Simulation summary

Q: What does PBE give for alpha-quartz SiO2 [P3221] (remark: doubtful: it includes the strain energy of another functional's geometry)?
A: The formation energy is -2.76 eV/atom.
When SiO2 (P3221) is measured, the formation enthalpy is -910.9 kJ/mol, or -3.147 eV/atom (low quartz (α-quartz), 298 K).

Q: What does SevenNet-l3i5 (machine-learned potential) give for Hg₄SSeTe₂ [P4/mmm]?
A: The lowest optical phonon at the zone centre (negative if imaginary) is -68.73 cm⁻¹.

Task: estimate the PBEsol result for CoCuMg₁₄O₁₆ [P4/mmm] (biaxial ε∥ = -1.5%, (001) plane).
Answer: lattice constant a 8.311 Å, lattice constant c 4.227 Å, density 4.087 g/cm³, mean distance to the nearest neighbour 2.066 Å, shortest distance from Co to its first shell of neighbours 2.072 Å and longest distance from Co to its first shell of neighbours 2.114 Å

Q: What does PBE give for Sc5InN6 [P2/m] (+2% uniaxial strain along [010], other dimensions held)?
A: The mean electron effective mass is 0.30 m_e.

Q: What does PBE give for TaGaBa₄O₈ [C2/m] (remark: doubtful)?
A: The mean electron effective mass is 1.40 m_e.

Q: What does PBEsol give for Sn₂Co₃ [R-3m]?
A: The net magnetic moment is 0.25 μB/atom.

Task: estimate the PBEsol result for β-MnO2 [P42/mnm] (+6.75% shear strain between [100] and [001]).
Answer: mean distance to the nearest neighbour 1.848 Å, shortest distance from Mn to its first shell of neighbours 1.848 Å and longest distance from Mn to its first shell of neighbours 1.888 Å

Task: estimate the SCAN result for AlScLa₂O₆ [R-3] (biaxial ε∥ = -0.8%, (0001) plane) (remark: doubtful).
Answer: hole mass (harmonic mean over directions) 1.705 m_e

Task: estimate the PW91 result for Zr₃HfSi₄ [Pmm2].
Answer: density of states within about 0.2 eV of the Fermi level 0.414 states/eV per atom

Task: estimate the PET-OMat-S (machine-learned potential) result for Cu₄As₂S [P4/mmm].
Answer: lowest optical phonon at the zone centre (negative if imaginary) -72.41 cm⁻¹

Q: What does PBE give for AlGa₇N₈ [Cm]?
A: The volume is 11.6 Å³/atom.

Q: What does LDA give for NiCoFe₂ [P2/m]?
A: The calculated band gap is 0.00 eV.

Task: estimate the PET-MAD-S 1.6 (machine-learned potential) result for PdPtSi₄ [R-3m] ([1-100], [0001] shear strain component = +3%).
Answer: energy relative to the unstrained cell 0.679 meV/atom and shear stress 0.520 GPa

Q: What does r2SCAN give for NaRbO [P4/nmm]?
A: The hole mass (harmonic mean over directions) is 2.994 m_e.

Task: estimate the PET-MAD-S 1.6 (machine-learned potential) result for TiZrN₂ [P-6m2] (biaxial ε∥ = +0.75%, (0001) plane).
Answer: volume 10.9 Å³/atom

Q: What does CHGNet 0.3.0 (machine-learned potential) give for MoCrN₂ [P6₃/mmc] (biaxial ε∥ = +2.4%, (0001) plane)?
A: The energy relative to the unstrained cell is 13.65 meV/atom and the mean in-plane stress, positive in tension is 8.063 GPa.

Task: estimate the PBEsol result for HgMg₅STe₂Se₃ [Cm] (biaxial ε∥ = +1.2%, (100) plane).
Answer: longest distance from S to its first shell of neighbours 2.526 Å and strain normal to the (100) plane -1.420 %

Q: What does PBE give for orthorhombic barium dichloride [Pnma]?
A: The volume is 31.2 Å³/atom.
Experiment gives it a volume of 29.24 Å³/atom (diffraction).

Task: estimate the PBE result for α-bismuth orthoniobate.
Answer: lattice constant a 5.793 Å, lattice constant b 11.80 Å, lattice constant c 5.063 Å, density 7.022 g/cm³ and mean distance to the nearest neighbour 1.949 Å
As measured, it has a = 5.683, b = 11.717, c = 4.985 Å (diffraction, on the paper's own axes). As measured, BiNbO4 (phase not stated) has a density of 7.297 g/cm³ (from XRD lattice parameters).

Q: What does PET-OMAD-S+D3(BJ) (machine-learned potential) give for MoWSe₃Te [P3m1]?
A: The volume is 19.8 Å³/atom.

Q: What does PBE give for ZrIn₂N₂S₂ [P-6m2]?
A: The volume is 18.2 Å³/atom.

Task: estimate the LDA result for Al₄Ni₃Pt [P4/mmm] (biaxial ε∥ = +0.8%, (001) plane).
Answer: volume 12.0 Å³/atom

Task: estimate the MACE-MPA-0 (machine-learned potential) result for Zn₃Mg₂Se₅ [R3m].
Answer: formation energy -0.93 eV/atom

Task: estimate the PET-OMat-S (machine-learned potential) result for Mn₂SeTe [P-6m2].
Answer: volume 21.2 Å³/atom